Calculated properties

With DFT-r2SCAN, we obtain for CaCu₂P₂ (space group P-3m1) an atomic volume of 17 A^3/atom.
Calculations on AgRhS₂ (space group R-3m) with DFT-PBEsol yield an atomic volume of 19 A^3/atom.
With DFT-r2SCAN, we obtain for Lu2In3Ga3N8 (space group P3m1) an atomic volume of 14 A^3/atom.
With DFT-HSE06, we obtain for AgCaEuMg (space group F-43m) (remark: not the ground state) an atomic volume of 31 A^3/atom.
Calculations on Ag₅Sn (space group C2) (-1% biaxial strain in the (100) plane) with DFT-r2SCAN yield an atomic volume of 18 A^3/atom.
With PET-OMat-S (machine-learned potential), we obtain for Al₂NbPt (space group Cmmm) an atomic volume of 16 A^3/atom.
Calculations on ScTe (space group P4/nmm) with OFR2 yield an atomic volume of 25 A^3/atom. In experiments on ScTe (P63/mmc), the volume is 24.71 Å³/atom (293 K, diffraction).
Calculations on Ag₅Hf (space group P4/mmm) (+2% biaxial strain in the (001) plane) with DFT-r2SCAN yield an atomic volume of 18 A^3/atom.
With EAM (force field), we obtain for AlTa₄W₅ (space group P4/mmm) (-0.5% biaxial strain in the (001) plane) an atomic volume of 17 A^3/atom.
With DFT-r2SCAN, we obtain for LiLa2AuO2Se2 (space group P-4m2) (+0.8% biaxial strain in the (001) plane) an atomic volume of 20 A^3/atom.
With r2SCAN+D3(BJ)-ATM, we obtain for GeN₂OSi (space group P1) an atomic volume of 12 A^3/atom.
With PET-OMat-S+D3(BJ) (machine-learned potential), we obtain for AsCo₂S₂Sb (space group P2₁) (+3% uniaxial strain along [001]) an atomic volume of 15 A^3/atom.
Calculations on CdAlSbSe (space group R3m) (-3% biaxial strain in the (0001) plane) with MS2 yield an atomic volume of 28 A^3/atom.
With PET-OMat-S (machine-learned potential), we obtain for W2RuNi (space group Pmm2) an atomic volume of 14 A^3/atom.
With DFT-PBEsol, we obtain for O₁₂SbY₆ (space group R-3) an atomic volume of 13 A^3/atom.
Calculations on CrTi₅ (space group Cmmm) with HSE12s yield an atomic volume of 16 A^3/atom.